DFT results

1. B2 RhY (Pm-3m): GGA-PBEsol (remark: without LO-TO splitting) highest phonon wavenumber at q = 0 (without LO–TO splitting) 146 cm^-1
2. rhombohedral MoGeC<sub>2</sub> (R3m): PET-MAD-S 1.6 (machine-learned potential) (remark: without LO-TO splitting) highest phonon wavenumber at q = 0 (without LO–TO splitting) 656 cm^-1
3. cubic CuMgPdSn (F-43m): DFT-LDA (remark: without LO-TO splitting) highest phonon wavenumber at q = 0 (without LO–TO splitting) 249 cm^-1
4. cubic potassium metatantalate, at a pressure of 6 GPa: GGA-PBEsol (remark: without LO-TO splitting) highest phonon wavenumber at q = 0 (without LO–TO splitting) 573 cm^-1 [lab value: KTaO3 (Pm-3m) at ambient pressure: highest zone-centre phonon = 543 cm⁻¹ (powder, 300 K, infrared reflectivity)]
5. tetragonal Al<sub>3</sub>NAs<sub>2</sub> (I-4m2): PET-OMAD-S (machine-learned potential) (remark: without LO-TO splitting) highest phonon wavenumber at q = 0 (without LO–TO splitting) 479 cm^-1
6. hexagonal molybdenum monophosphide: GGA-PBEsol (remark: without LO-TO splitting) highest phonon wavenumber at q = 0 (without LO–TO splitting) 411 cm^-1 [lab value: highest zone-centre phonon = 409 cm⁻¹ (single crystal, Raman at room temperature)]
7. InGaAl2N4 (I-4, No. 82): GGA-PBEsol (remark: without LO-TO splitting) highest phonon wavenumber at q = 0 (without LO–TO splitting) 708 cm^-1
8. cubic ZrPtGe (F-43m), at a pressure of 6 GPa: GGA-PBEsol (remark: without LO-TO splitting) highest phonon wavenumber at q = 0 (without LO–TO splitting) 227 cm^-1